{"compound": "(10-11) Ni4Zn surface", "space_group": "R-3m", "system": "6.5 Å thick film", "method": "HSE06", "remark": "doubtful: the cells may be in different spin or electronic states, so their differences needn't come from the stated change", "net magnetization [Bohr magnetons per atom]": 0.7}
{"compound": "(0001) hexagonal UPt3 surface", "system": "9.9 Å thick film", "method": "GGA-PBEsol", "net magnetization [Bohr magnetons per atom]": 0.3}
{"compound": "Fe4Pt4Ni", "space_group": "I4/mmm", "method": "HSE06", "net magnetization [Bohr magnetons per atom]": 1.8}
{"compound": "NpOI", "space_group": "P4/nmm", "system": "2D slab, N = 2 layers", "method": "rVV10+SOC", "net magnetization [Bohr magnetons per atom]": 1.2}
{"compound": "MnNbO4", "space_group": "I-4m2", "system": "(100) surface, 7.8 Å film", "method": "AM05", "net magnetization [Bohr magnetons per atom]": 0.7}
{"compound": "In2CrTeO8", "space_group": "Cmmm", "system": "(010) surface, 3.4 Å film", "method": "GGA-PBEsol", "net magnetization [Bohr magnetons per atom]": 0.2}
{"compound": "Cr2Ag2SbS6", "space_group": "C2/m", "system": "(010) surface, 16.1 Å film", "method": "HISS", "net magnetization [Bohr magnetons per atom]": 0.5}
{"compound": "(001) MgMnF4 surface", "space_group": "C2/c", "system": "3.6 Å thick film", "method": "HISS", "net magnetization [Bohr magnetons per atom]": 0.8}
{"compound": "ZrCo2As2", "space_group": "P4/nmm", "method": "GGA-PBEsol", "net magnetization [Bohr magnetons per atom]": 0.1}
{"compound": "ZnCuAl4O8", "space_group": "F-43m", "method": "AM05", "net magnetization [Bohr magnetons per atom]": 0.1}
{"compound": "(100) Rb2NiCl5 surface", "space_group": "I4mm", "system": "17.6 Å thick film", "method": "vdW-DF2", "net magnetization [Bohr magnetons per atom]": 0.1}
{"compound": "TbAgTe2", "space_group": "P-42_1m", "method": "HISS", "remark": "not the ground state", "net magnetization [Bohr magnetons per atom]": 1.5}
{"compound": "(100) FeNi6 surface", "space_group": "I4/mmm", "system": "6.1 Å thick film", "method": "r²SCAN", "net magnetization [Bohr magnetons per atom]": 1.1}
{"compound": "(001) pyrite CoS2 surface", "system": "10.8 Å thick film", "method": "GGA-PBEsol", "net magnetization [Bohr magnetons per atom]": 0.0}
{"compound": "Tl2ReCl6", "space_group": "Fm-3m", "method": "GGA-PBEsol", "remark": "not the ground state", "net magnetization [Bohr magnetons per atom]": 0.3}
{"compound": "(0001) MnCo3 surface", "space_group": "R-3m", "system": "3.9 Å thick film", "method": "r2SCAN+SOC", "net magnetization [Bohr magnetons per atom]": 2.3}
{"compound": "Sr4Ti4O11", "space_group": "Pmm2", "method": "r²SCAN", "net magnetization [Bohr magnetons per atom]": 0.1}
{"compound": "(100) SrCuCo2F8 surface", "space_group": "Cmmm", "system": "10.2 Å thick film", "method": "r2SCAN+rVV10", "net magnetization [Bohr magnetons per atom]": 0.6}
{"compound": "(010) AgCoF4 surface", "space_group": "Cmmm", "system": "14.5 Å thick film", "method": "r2SCAN+rVV10", "remark": "not the ground state", "net magnetization [Bohr magnetons per atom]": 0.7}
{"compound": "CoPt2Ni", "space_group": "R-3m", "method": "GGA-PBEsol", "net magnetization [Bohr magnetons per atom]": 0.8}
{"compound": "Fe4PdPt4", "space_group": "I4/mmm", "method": "r²SCAN", "net magnetization [Bohr magnetons per atom]": 1.7}
{"compound": "Fe3S4", "space_group": "C2/m", "experiment": "Fe3S4 (Fd-3m): saturation moment per atom = 0.5343 μB (powder, 5 K, magnetometry)", "method": "GGA-PBEsol", "remark": "doubtful: it relaxed to a cell whose proportions differ from the given one's by over 8%", "net magnetization [Bohr magnetons per atom]": 0.1}
{"compound": "Ti5CrN6", "space_group": "C2/m", "system": "(010) surface, 13.3 Å film", "method": "GGA-PBEsol", "remark": "not the ground state", "net magnetization [Bohr magnetons per atom]": 0.2}
{"compound": "(010) LiAg3Ru2O6 surface", "space_group": "C2/m", "system": "8.9 Å thick film", "method": "HSE06", "net magnetization [Bohr magnetons per atom]": 0.2}